r2SCAN meta-GGA predicts that tetragonal Ta54F (space group P4/mmm, no. 123) (spin-unpolarized) has a density of 16.52 g/cm³, an E_coh per atom of 7.86 eV atom⁻¹ and an electronic density of states at the Fermi level N(E_F) of 1.113 per eV per atom.
r2SCAN+rVV10 gives orthorhombic Bi2O2(SO3) (space group Aem2, no. 39) an energy of the self-trapped electron level below the conduction band edge of 1.77 eV, an electron self-trapping energy of 0.51 eV and an electron self-trapping energy at a metal or metalloid site of 0.51 eV.
r2SCAN meta-GGA predicts that cubic Sr2AlNbO6 (space group Fm-3m, no. 225) has a density of 5.50 g/cm³, an energy above the convex hull of competing phases of -47 meV/atom and an E_coh per atom of 6.36 eV atom⁻¹.
r2SCAN+U+rVV10 gives orthorhombic VOCl (space group Pmmn, no. 59) a bulk elastic modulus of 45 GPa.
HSE06 hybrid DFT gives PbZrO4 (space group I41/a) a calculated minimum direct energy gap of 3.03 eV.
r2SCAN+rVV10 predicts that triclinic Ag6Cd2Sn (space group P-1, no. 2) has a formation enthalpy of -0.03 eV atom⁻¹.
a calculation of Ce³⁺'s light (PBEsol ΔSCF and a learned potential's force constants) gives orthorhombic Gd3AlO6 (space group Cmc21, no. 36) a Ce³⁺ emission bandwidth at room temperature (each of the two bands) of 337 meV.
r2SCAN meta-GGA gives tetragonal Ba8Bi5S (space group I-4, no. 82) (remark: with most of the surface rearranged) an average surface energy of the equilibrium crystal shape of 0.45 J/m2, a fractional area of the dominant set of symmetry-equivalent faces on the Wulff polyhedron of 24 %, an equilibrium crystal shape (ECS) flatness of 1.01, a degree of elongation of the equilibrium particle shape of 1, a sphericity of the Wulff shape of 0.96 and a formation energy E_f of 5 nm NPs of -1.177 eV atom⁻¹.
the study of a defect (r2SCAN, against HSE06's band edges, with one trapped carrier's self-interaction removed) gives Ag on the Mg site (Ag_{Mg}) in cubic Mg3CdS4 (space group P-43m, no. 215) a formation energy of the defect with the Fermi level at mid-gap, under growth conditions that favour it of 0.57 eV.
DFT (PBEsol) predicts that the (111) orthorhombic CuCrO4 surface (space group Cmcm, no. 63) has a surface formation energy of 0.38 J/m2.
HSE06 hybrid DFT predicts that triclinic Ba8SrAu4TaO16 (space group P1, no. 1) has a calculated band-gap energy of 1.59 eV.
AMSET in r2SCAN with spin-orbit coupling predicts that monoclinic ZnSnSbP (space group Cc, no. 9) (temperature: 300, carriers: electrons, doping: 19) has a μ_n at room temperature from AMSET of 8144 cm²/Vs and a Seebeck coefficient calculated with AMSET at room temperature and an electron concentration of 10¹⁹ cm⁻³ of -83 uV/K.
the study of a defect in HSE06 (with r2SCAN's lattice and size correction) gives interstitial Al in WO3 (space group P21/c) a deepest defect transition level measured from the nearer of the VBM and CBM (HSE06) of 0.48 eV.
r2SCAN meta-GGA predicts that the (011) orthorhombic NaSr2O surface (space group Cmme, no. 67) (remark: perhaps lowered by a distortion) has a surface formation energy of 0.32 J/m2.
HSE06 hybrid DFT predicts that monoclinic Tl2Hg3Se4 (space group C2/c, no. 15) has a calculated minimum direct energy gap of 1.95 eV. In the lab, it shows an optical gap of 1.57 eV (at an unstated temperature).
r2SCAN meta-GGA gives the (221) tetragonal YNiRh2B surface (space group P4/mmm, no. 123) (spin-unpolarized) a surface formation energy of 2.30 J/m2.
HSE06+D3 gives wurtzite HgSe a calculated band-gap energy of 0.00 eV. Experimentally, HgSe (F-43m) has a band gap of 0.0 eV (zero-gap material).
r2SCAN meta-GGA predicts that the (10-11) hexagonal Ti3PtC2 surface (space group P63/mmc, no. 194) has a surface formation energy of 2.13 J/m2.
r2SCAN+rVV10 predicts that orthorhombic HfNbB4 (space group Immm, no. 71) has a volume of 9.5 A^3/atom.
HSEsol predicts that monoclinic Ca7Ag16HgTe16 (space group C2/m, no. 12) has a density of 6.61 g/cm³ and an energy above the convex hull of competing phases of 19 meV/atom.
r2SCAN meta-GGA predicts that hexagonal YTa7O19 (space group P-6c2, no. 188) has a shear modulus μ of 56.7 GPa and a Young's modulus of elasticity of 156 GPa.
r2SCAN meta-GGA gives tetragonal MgBeTe2 (space group I-42d, no. 122) a volume of 27.8 A^3/atom.
r2SCAN meta-GGA gives the (01-12) surface of Ba3CoNb2O9 (space group P-3m1) an ionisation energy of 4.14 eV.
the study of a defect in HSE06 (with r2SCAN's lattice and size correction) predicts that a Ga-on-Ca antisite defect (Ga_{Ca}) in CaFe2O4-type CaGa2O4 has a donor level below the CBM (HSE06) of 1.01 eV, a defect acceptor ionization energy E_A − E_V calculated with HSE06 of 4.08 eV and a deepest defect transition level measured from the nearer of the VBM and CBM (HSE06) of 1.01 eV.
r2SCAN meta-GGA gives the (-121) triclinic CePd7Au4 surface (space group P-1, no. 2) a surface formation energy of 1.12 J/m2.
HSE06 hybrid DFT predicts that monoclinic Mg2BN2Br (space group C2/c, no. 15) has a calculated band-gap energy of 4.62 eV.
r2SCAN meta-GGA gives triclinic Na5P3O10·6H2O (space group P-1, no. 2) a shear modulus μ of 15 GPa and a Young's modulus of elasticity of 39 GPa.
r2SCAN+rVV10 gives the (111) tetragonal ZrAuGe2 surface (space group P4/mmm, no. 123) a work function Φ of 4.33 eV.
HSE06 hybrid DFT gives orthorhombic Y2HfO5 (space group Cmcm, no. 63) a smallest HSE06 direct gap between the first and second conduction bands near the band edge (up to 5 eV) of 1.15 eV.
RPBE gives the (001) tetragonal Ti3Tc2Al surface (space group P4/mmm, no. 123) a DFT-RPBE OH adsorption energy of -1.55 eV, a chlorine adsorption energy calculated with the RPBE functional of -2.14 eV and an energy of adsorption of Cl minus that of OH using the Hammer–Hansen–Nørskov revised PBE (RPBE) functional of -0.598 eV.
r2SCAN+rVV10 predicts that hexagonal Sc6CoSb2 (space group P-62m, no. 189) has a bulk elastic modulus of 80 GPa.
revTPSS gives ScHf2N3 (space group P-3m1) a formation enthalpy of -1.95 eV atom⁻¹.